{"formula": "C12H24MnN6O2S4", "sg": "P21/c", "case": "at 4 GPa", "xc": "rVV10", "remark": "doubtful: the cell isn't fully relaxed", "net spin moment [μ_B/atom]": 0.10}
{"formula": "TiNi2Si6", "sg": "P-3m1", "case": "-1% biaxial strain in the (0001) plane", "xc": "r²SCAN", "average volume per atom [Å³/atom]": 13.9}
{"formula": "In4PS4Sb3", "sg": "Cm, no. 8", "case": "on the lattice of In4As3PS4", "xc": "PBEsol", "mean nearest-neighbour distance [Å]": 2.556, "avg. 1NN shell distance (Sb site) [Å]": 2.776}
{"formula": "AgS2Te", "sg": "Pmn2_1, no. 31", "case": "-1% biaxial strain in the (010) plane", "xc": "HISS+SOC", "calculated band gap E_g [eV]": 0.00}
{"formula": "ordered GaSe0.625S0.375", "sg": "P3m1, no. 156", "xc": "LDA", "remark": "doubtful: it includes the strain energy of another functional's geometry", "formation energy from the elements [eV/atom]": -0.60}
{"formula": "NV", "sg": "I4/mmm, no. 139", "xc": "RPA@PBEsol", "remark": "doubtful: it includes the strain energy of another functional's geometry", "formation energy from the elements [eV/atom]": -1.01, "expt.": "NV (Fm-3m): formation enthalpy = -217.1 kJ/mol (298.15 K)"}
{"formula": "Ca2Cl6Pb", "sg": "P-31m, no. 162", "case": "-0.75% biaxial strain in the (0001) plane", "xc": "PET-OMAD-S+D3(BJ) (machine-learned potential)", "average volume per atom [Å³/atom]": 26.7}
{"formula": "BaO6Rh2Sr", "sg": "P3m1, no. 156", "xc": "r2SCAN-L", "calculated band gap E_g [eV]": 0.00}
{"formula": "P4Rh4SSe3", "sg": "R3, no. 146", "xc": "PBEsol", "remark": "doubtful", "effective mass of electrons [mₑ]": 1.05}
{"formula": "AsInMnSe", "sg": "R3m, no. 160", "xc": "r²SCAN", "remark": "not the ground state", "net spin moment [μ_B/atom]": 1.25}
{"formula": "tetragonal scheelite BiO4V", "case": "-1% uniaxial strain along [001]", "xc": "HSE06", "effective mass of electrons [mₑ]": 1.08}
{"formula": "RuSiZr", "sg": "P4/nmm, no. 129", "xc": "LDA", "average DOS within approximately ±0.2 eV of the Fermi level [states/eV per atom]": 0.508}
{"formula": "AgAlGeS4", "sg": "P1, no. 1", "xc": "r²SCAN", "calculated band gap E_g [eV]": 0.48}
{"formula": "Cu2GaMn", "sg": "Fm-3m, no. 225", "case": "started as Fm-3m", "xc": "LDA+SOC", "average DOS within approximately ±0.2 eV of the Fermi level [states/eV per atom]": 0.353, "largest atomic spin magnetic moment [μB]": 3.328, "magnitude of the largest atomic orbital magnetic moment [μB]": 0.006}
{"formula": "Cl4Cs2O2U", "sg": "C2/m, no. 12", "xc": "r²SCAN", "formation energy from the elements [eV/atom]": -2.56}
{"formula": "MoNbTi6", "sg": "P4/mmm, no. 123", "xc": "OFR2", "average DOS within approximately ±0.2 eV of the Fermi level [states/eV per atom]": 1.491}
{"formula": "AcBa2Cl2LaO4", "sg": "Amm2, no. 38", "xc": "HSE06", "average volume per atom [Å³/atom]": 24.0}
{"formula": "PdPtTe6Zn", "sg": "P312, no. 149", "case": "on the lattice of PdPtNiTe6", "xc": "HSEsol", "calculated band gap E_g [eV]": 0.00}
{"formula": "Nb6CuAsP", "sg": "P-6", "case": "+1.2% biaxial strain in the (0001) plane", "xc": "r²SCAN", "average DOS within approximately ±0.2 eV of the Fermi level [states/eV per atom]": 0.847, "strain-induced change in total energy [meV atom⁻¹]": 3.309, "average of the two in-plane principal stresses (tension taken as positive) [GPa]": 2.725}
{"formula": "Cu5Pd2Pt7W2", "sg": "I-42m, no. 121", "xc": "PBEsol", "average DOS within approximately ±0.4 eV of the Fermi level [states/eV per atom]": 0.616}
{"formula": "CaFeO6Sc2", "sg": "R-3, no. 148", "xc": "CHGNet 0.3.0 (machine-learned potential)", "bulk elastic modulus [GPa]": 88}
{"formula": "C2H7NS", "sg": "Cc", "case": "at 3 GPa", "xc": "rVV10", "hole eff. mass (directional harmonic avg.) [mₑ]": 1.242}
{"formula": "Cr3ScTi2", "sg": "P4/mmm, no. 123", "xc": "MS-B86bl", "remark": "not the ground state", "net spin moment [μ_B/atom]": 1.08}
{"formula": "Al8Co4IrNi2Pt", "sg": "Fmm2, no. 42", "xc": "PBEsol", "formation energy from the elements [eV/atom]": -0.69}
{"formula": "CdGe4O2S12Sr4Zn", "sg": "P-4, no. 81", "xc": "LDA", "remark": "doubtful: it includes the strain energy of another functional's geometry", "formation energy from the elements [eV/atom]": -1.36}
{"formula": "Al4AuNiSr2", "sg": "Amm2, no. 38", "case": "-3% biaxial strain in the (001) plane", "xc": "HSE06", "calculated band gap E_g [eV]": 0.00}
{"formula": "wurtzite-stannite Cu2GeHgS4", "sg": "Pmn2_1, no. 31", "case": "+1.5% biaxial strain in the (010) plane", "xc": "HSE06", "unit cell dimension a [Å]": 7.848, "unit-cell parameter b [Å]": 6.506, "cell parameter along the c axis [Å]": 6.432, "density [g/cm^3]": 5.344, "mean nearest-neighbour distance [Å]": 2.305, "minimum distance from Ge to its nearest neighbors [Å]": 2.238, "expt.": "Cu2GeHgS4 (Pmn21): a = 7.688, b = 6.556, c = 6.314 Å (X-ray powder diffraction, on the paper's own axes); unstrained Cu2GeHgS4 (high-temperature orthorhombic, Pmn21): density = 5.5185 g/cm³ (calculated from X-ray cell)"}
{"formula": "O3ScY", "sg": "Pnma, no. 62", "case": "-3% uniaxial strain along [001]", "xc": "G0W0+BSE", "exciton binding energy (lowest direct state) [eV]": 0.585, "reflectance at 589 nm [%]": 12.53, "optical constant n at 589 nm": 2.096}
{"formula": "Ge3La4SiZn4", "sg": "C2, no. 5", "xc": "HSE06", "average DOS within approximately ±0.4 eV of the Fermi level [states/eV per atom]": 0.407}
{"formula": "Zr2IrCo", "sg": "R-3m", "xc": "r²SCAN", "formation energy from the elements [eV/atom]": -0.66}
{"formula": "Au2Ba", "sg": "P6/mmm, no. 191", "case": "on the lattice of BaGe2", "xc": "r²SCAN", "average DOS within approximately ±0.2 eV of the Fermi level [states/eV per atom]": 0.452, "elastic modulus C11 [GPa]": 122.7, "elastic modulus C12 [GPa]": 128.6, "elastic modulus C13 [GPa]": 38.70, "elastic modulus C33 [GPa]": 59.15, "elastic modulus C44 [GPa]": 12.81}
{"formula": "IrKS2", "sg": "P-3m1, no. 164", "xc": "HISS", "average volume per atom [Å³/atom]": 20.0}